First-principles data

Mo₅Ni₂ [C2/m, no. 12], at 3 GPa
functional: HISS
calculated band gap: 0.00 eV

Cd3HgS4 [Amm2], -1.5% biaxial strain in the (010) plane
functional: HSE06
calculated band gap: 1.77 eV

CaMn₂P₂ [I4/mmm, no. 139], +0.5% biaxial strain in the (001) plane
functional: LDA
calculated band gap: 0.00 eV

SnBi2ZrO6 [R3], +1.5% shear strain between [0001] and [1-100]
functional: HSE06
calculated band gap: 2.59 eV

Ag2CdGeSe3Te [Cm], -0.5% uniaxial strain along [100]
functional: HSE06
calculated band gap: 0.77 eV

AsFeNi₅ [P4/mmm, no. 123]
functional: HSE06
calculated band gap: 0.00 eV

AlB2-type ZrB2 [P6/mmm], -3% uniaxial strain along [1-100]
functional: HSE06
calculated band gap: 0.00 eV

As₂B₇N₂P₃ [R3m, no. 160]
functional: r2SCAN
calculated band gap: 0.29 eV

CaGa₂Se₂Te₂ [Cccm, no. 66], +2.4% biaxial strain in the (001) plane
functional: B3LYP
calculated band gap: 2.12 eV

Al₂GeS [I4̄2d, no. 122], at 4 GPa
functional: evGW0@PBEsol
calculated band gap: 1.70 eV

O₉Pb₂SnZr₃ [Cmmm, no. 65]
functional: evGW@r2SCAN
calculated band gap: 2.76 eV

MgHg4Zn3Te8 [P3m1]
functional: LDA
calculated band gap: 0.00 eV

HfNi₃P₄PdTi₂ [Pm, no. 6]
functional: vdW-DF
calculated band gap: 0.00 eV

Cd₂In₃TaZn [C2/m, no. 12], on the lattice of VZnCd2In3
functional: HSE06
calculated band gap: 0.00 eV

O₆Sn₂Ti [P3̄1m, no. 162]
functional: HSE06
calculated band gap: 3.90 eV

C₁₄H₈S₂ [P2₁/c, no. 14]
functional: HSE06+D3(BJ)
calculated band gap: 3.42 eV
measured: optical gap = 3.25 eV (powder, absorption edge in diffuse reflectance)

HgPbSeTe [R3m, no. 160]
functional: PBEsol
remark: doubtful: the gap is so narrow that the bands may be crossed or inverted
calculated band gap: 0.08 eV

MoPtSe₆Sn [P3m1, no. 156]
functional: HSE06
calculated band gap: 0.00 eV

Au₅Nb₃ [P4/mmm, no. 123]
functional: r2SCAN
calculated band gap: 0.00 eV

CrOsRu₄Ti₆ [Immm, no. 71]
functional: PBEsol
calculated band gap: 0.00 eV

Al₃In₄P₄Sb₃ [R3m, no. 160]
functional: TASK
calculated band gap: 0.42 eV

Co3BiO8 [R-3m], at 20 GPa
functional: PBEsol
calculated band gap: 0.00 eV

CdCu₄In [F4̄3m, no. 216]
functional: r2SCAN+D3(BJ)
calculated band gap: 0.00 eV

O₃ScV [Pnma, no. 62], -0.5% uniaxial strain along [010]
functional: r2SCAN+D3(BJ)-ATM
calculated band gap: 0.40 eV